DFT results

D022 TaAl3 in I4/mmm | optB88-vdW | atomic volume 15.9 A^3/atom [experiment: volume 15.75 Å³/atom (293 K, diffraction)]
SnZrS$_{2}$Te$_{2}$, two-dimensional (2D) nanosheet, +1.5% biaxial strain in its plane | WC | near-Fermi-level density of states (DOS, window half-width ≈ 0.2 eV) 0.279 states/eV per atom | E(ε) − E(0) 4.091 meV/atom | mean in-plane stress (σ$_{xx}$ + σ$_{yy}$)/2 (negative in compression) 1.025 N/m
VFeCl$_{6}$, two-dimensional (2D) nanosheet, on the lattice of VFeBr6 | DFT (PBEsol) | calculated band gap 0.00 eV
NbWTe4, 2D sheet | DFT (r2SCAN) | electron work function 5.07 eV
SnGeO$_{4}$ in P2$_{1}$/c, +1.6% biaxial strain in the (001) plane | rigid-ion Morse (force field) | E(ε) − E(0) 8.264 meV/atom | average in-plane stress (σ$_{xx}$ + σ$_{yy}$)/2 (tensile > 0) 7.964 GPa
ZrTi$_{5}$N$_{4}$O$_{6}$ in Cm, -1% biaxial strain in the (001) plane | DFT (PBE) | d$_{max}$ from Zr to its first coordination shell 2.278 Å | strain along the (001) plane normal 0.671 %
Mg3Zn5O8 in Pm | rigid-ion Morse (force field) | atomic volume 11.8 A^3/atom
B3As2Sb in Imm2 | DFT (PBE) | calculated minimum direct band gap 1.391 eV